First-principles data

formula & symmetry & method & volume [Å³ per atom] & measured \\
\hline
CuFeO2 & I-4m2 & r2SCAN+U & 14 & CuFeO2 (R-3m): volume = 11.41 Å³/atom (diffraction) \\
Sc₄Rh₇As₆ & Im3̄m & r2SCAN meta-GGA & 16 & - \\
OsAs₂P₂ & P2₁/c & r2SCAN+rVV10 & 17 & - \\
WNiB & Cmcm & GGA-PBEsol & 10 & - \\
Zn₄Se₃S & P4̄3m & r2SCANh & 22 & - \\
La₄In₃ & R3̄ & r2SCAN meta-GGA & 31 & - \\
CdO₂ & Cmce & r2SCAN meta-GGA & 12 & - \\
Tl₃Au₅S₄ & R3̄m & r2SCAN meta-GGA & 27 & - \\
Ir₅Si₃ & P4/nmm & r2SCAN meta-GGA & 14 & - \\
K4PdAu5 & C2/m & r2SCAN meta-GGA & 27 & - \\
calcite-type InBO₃ & R3̄c & r2SCAN+rVV10 & 10 & volume = 10.36 Å³/atom (296 K, diffraction) \\
HgPtSe & F-43m & r2SCAN+rVV10 & 21 & - \\
V₃(O₂)F₁₃ & P2₁/m & r2SCAN+U+rVV10 & 13 & - \\
ZrTi₂GeN & Cmcm & GGA-PBEsol & 14 & - \\
YNi₂CuZn₂ & Cmmm & GGA-PBEsol & 14 & - \\
GaAl₃Se₄ & P3m1 & HSE06 hybrid DFT & 28 & - \\
Ba2PdCu & P63/mmc & r2SCAN+rVV10 & 36 & - \\
Ti(SeO₃)₂ & P2₁/c & r2SCAN+rVV10 & 14 & volume = 13.75 Å³/atom (diffraction) \\
K₂Li₂Cu₃Ge₂C₆ & P3̄m1 & GGA-PBEsol & 15 & - \\
BaCaSn₆ & P4/mmm & r2SCAN meta-GGA & 29 & - \\
MgHgSn & F4̄3m & r2SCAN+rVV10 & 26 & - \\
Cs₄Re₂O₉ & P2₁ & r2SCAN meta-GGA & 23 & - \\
Ba₃GaN₃ & P6₃/m & r2SCAN meta-GGA & 23 & - \\
Pd₈SiS & P4̄ & r2SCAN meta-GGA & 15 & - \\